DFT results

YAl3C3 [P63/mmc]
functional: DFT (r2SCAN)
net magnetic moment μ: 0.0 Bohr magnetons per atom

vanadium(V) oxide (V2O5) [No. 75]
functional: DFT (r2SCAN)
calculated Eg (direct): 1.40 eV
lab value: V2O5 (Pmmn): smallest direct gap 2.3 eV (powder, diffuse reflectance)

CaHf(BO3)2 [R-3], ion: O, by: vacancy, directions: 1
functional: HSE06 (on a learned potential's structures, which DFT didn't relax again where its forces were small, with any size correction from that potential's own relaxations, and in HSE06's lattice)
remark: here with no correction for the supercell's size
Em(V_O) along the lowest-barrier path (HSE06): 0.49 eV

PtSi2 [No. 58]
functional: DFT (r2SCAN)
shear elastic modulus: 79 GPa
modulus of elasticity in tension: 203 GPa